| Compound | Space group | Case | measured | Functional | Remark | Result |
|---|---|---|---|---|---|---|
| trigonal Ga$_3$SbAs$_2$ | P3m1 | - | - | MACE-MPA-0 (machine-learned potential) | - | C$_{44}$ 23.59 GPa; Poisson's ratio (Voigt–Reuss–Hill average) 0.282; Vickers hardness predicted by an empirical model 3.984 GPa; polycrystalline P-wave velocity 4.097 km/s; shear sound speed (polycrystalline) 2.258 km/s; elastic Debye temperature θ$_D$ 253.8 K |
| rhombohedral AgTaO$_3$ | R$\bar{3}$c | uniaxial strain ∥ [0001]: -0.75% | - | HSE | - | computed VBM–CBM gap 3.20 eV |
| RbBiSe2 | R-3m | - | - | MACE-MPA-0 (machine-learned potential) | - | incompressibility 30 GPa |
| rhombohedral Ti$_4$C$_3$N | R$\bar{3}$m | at the lattice parameters of Zr$_4$C$_3$N | - | GGA-PBE | - | computed VBM–CBM gap 0.00 eV |
| tetragonal Pb$_2$ZrTiO$_6$ | P4/mmm | - | - | GGA-PBE | - | computed direct gap E$_g$,dir 1.693 eV |
| trigonal In$_2$Al$_2$N$_3$Sb | P3m1 | P = 0.5 GPa | - | DFT-LDA | - | V/N 15.9 Å³/atom |
| orthorhombic AuAgGa$_4$ | Pmn2$_1$ | (010) in-plane biaxial strain of +1.6%, no out-of-plane cell relaxation | - | PET-OMAD-S (machine-learned potential) | doubtful: it relaxed to a cell whose proportions differ from the given one's by over 8% | energy difference ΔE with respect to the unstrained lattice 4.253 meV per atom; direction-averaged in-plane stress σ$_{ip}$ (positive for tension) 2.345 GPa |
| 3C-SiC | - | - | - | PBE+D3 | - | structural energy difference relative to the R3m form -1.06 meV per atom |
| trigonal As$_2$AlNP$_2$ | P3m1 | - | - | GGA-PBEsol | - | formation energy from the elements 0.31 eV per atom |
| HfZr3O8 | P-4m2 | - | - | GGA-PBE | - | electron effective mass 0.88 m_e |
| trigonal ordered In$_{0.5}$Al$_{0.5}$N | P3m1 | under uniaxial strain of +1.5% in the [0001] direction, other dimensions fixed | - | GGA-PBE | - | mean nearest-neighbour distance 1.994 Å; smallest first-neighbour distance of aluminum 1.897 Å; distance from Al to its farthest first-shell neighbor 2.013 Å |
| tetragonal Cu$_2$WS$_4$ | P$\bar{4}$2m | (001) biaxial strain, ε = +3% | Cu2WS4 (I-42m): optical gap 2.1 eV (roughly, at an unstated temperature, by diffuse reflectance, on a powder) | LDA (VWN) | - | computed VBM–CBM gap 1.13 eV |
| cubic PtAu$_7$ | Fm$\bar{3}$m | - | - | PET-OMat-S (machine-learned potential) | - | polycrystalline P-wave velocity 3.036 km/s; shear sound speed (polycrystalline) 0.926 km/s; elastic Debye temperature θ$_D$ 120.8 K |
| tetragonal K$_2$MgH$_4$ | I4/mmm | (001) biaxial strain, ε = +3.6% | unstrained K2MgH4 (I4/mmm): volume 15.82 Å³/atom (diffraction) | r²SCAN | - | V/N 16.4 Å³/atom |
| trigonal PbTa$_4$C$_4$Sn | P3m1 | - | - | MACE-MPA-0 (machine-learned potential) | - | Voigt–Reuss–Hill shear modulus 23.01 GPa; VRH-averaged elastic modulus E 64.88 GPa; C$_{11}$ 165.6 GPa; C$_{12}$ 133.3 GPa; C$_{13}$ 74.71 GPa; C$_{33}$ 186.4 GPa |
| cubic ScAl$_2$ | Fd$\bar{3}$m | at the lattice parameters of YAl$_2$ | - | GGA-PBE | - | electronic density of states near the Fermi level (within about 0.2 eV) 0.646 states/eV per atom; Voigt–Reuss–Hill shear modulus 47.06 GPa; VRH-averaged elastic modulus E 109.3 GPa; C$_{11}$ 125.6 GPa; C$_{12}$ 18.02 GPa; C$_{44}$ 43.03 GPa |
| B2 TiRu | - | P = 3 GPa | - | DFT-LDA | - | electronic density of states near the Fermi level (within about 0.2 eV) 0.259 states/eV per atom; mean Fermi speed 7.614 10⁵ m/s |
| AlCu | Pm-3m | - | AlCu (C2/m): volume 14.03 Å³/atom (diffraction) | GGA-PBEsol | - | V/N 13.0 Å³/atom |
| orthorhombic FeNiB$_2$ | Amm2 | under uniaxial strain of +2.4% in the [010] direction, other dimensions fixed | - | PET-OMat-S (machine-learned potential) | - | energy difference ΔE with respect to the unstrained lattice 4.990 meV per atom; uniaxial tensile stress (negative in compression) 8.070 GPa |
| tetragonal LaIn$_2$Sn | P4/mmm | (110) biaxial strain, ε = +0.5% | - | MACE-MPA-0 (machine-learned potential) | - | energy difference ΔE with respect to the unstrained lattice 0.399 meV per atom; direction-averaged in-plane stress σ$_{ip}$ (positive for tension) 0.462 GPa |
| trigonal MgCdZnTe$_3$ | P3m1 | - | - | r²SCAN | - | harmonic mean of the directional hole effective masses 0.301 m_e |
| orthorhombic CoRu$_3$Si$_8$ | Pmmm | - | - | MACE-MPA-0 (machine-learned potential) | doubtful: it relaxed to a cell whose proportions differ from the given one's by over 8% | incompressibility 175 GPa |
| Hf2ZrNbO8 | Pmm2 | +2.4% biaxial strain in the (010) plane | - | SCAN | - | V/N 11.2 Å³/atom |
| rhombohedral Ta$_2$Nb$_2$WGe$_5$ | R$\bar{3}$m | - | - | LAK | - | electronic density of states near the Fermi level (within about 0.2 eV) 0.641 states/eV per atom |
| SnSSe | - | 2D sheet | - | PET-OMat-S (machine-learned potential) | without LO-TO splitting | ω$_{max}$(Γ) 316 cm⁻¹ |
| tetragonal Ga$_3$PAs$_2$ | I$\bar{4}$m2 | - | - | DFT-LDA | - | harmonic mean of the directional hole effective masses 0.115 m_e; Voigt–Reuss–Hill shear modulus 49.18 GPa; VRH-averaged elastic modulus E 122.1 GPa; C$_{11}$ 153.1 GPa; C$_{12}$ 27.53 GPa |
| alpha-Zn$_3$P$_2$ | - | (001) biaxial strain, ε = +2% | unstrained Zn3P2 (P42/nmc): volume 18.59 Å³/atom (diffraction) | GGA-PBEsol | - | V/N 18.2 Å³/atom |
| trigonal Co$_2$AlSi$_2$ | P$\bar{3}$m1 | - | - | GGA-PBE | doubtful: it includes the strain energy of another functional's geometry | formation energy from the elements -0.44 eV per atom |
| trigonal TaWNb | P3m1 | - | - | PET-OMat-S (machine-learned potential) | without LO-TO splitting | ω$_{max}$(Γ) 186 cm⁻¹ |
| orthorhombic TaV$_2$CN$_2$ | Amm2 | - | - | GGA-PBE | - | V/N 9.7 Å³/atom |
| rutile (TiO$_2$) | - | - | smallest direct gap 3.2 eV (rutile) | r²SCAN | - | computed direct gap E$_g$,dir 2.249 eV |
| B2 NiGa | Pm-3m | -2% biaxial strain in the (110) plane | - | GGA-PBEsol | - | electronic density of states near the Fermi level (within about 0.2 eV) 0.415 states/eV per atom; mean Fermi speed 7.394 10⁵ m/s; energy difference ΔE with respect to the unstrained lattice 9.641 meV per atom; direction-averaged in-plane stress σ$_{ip}$ (positive for tension) -6.572 GPa |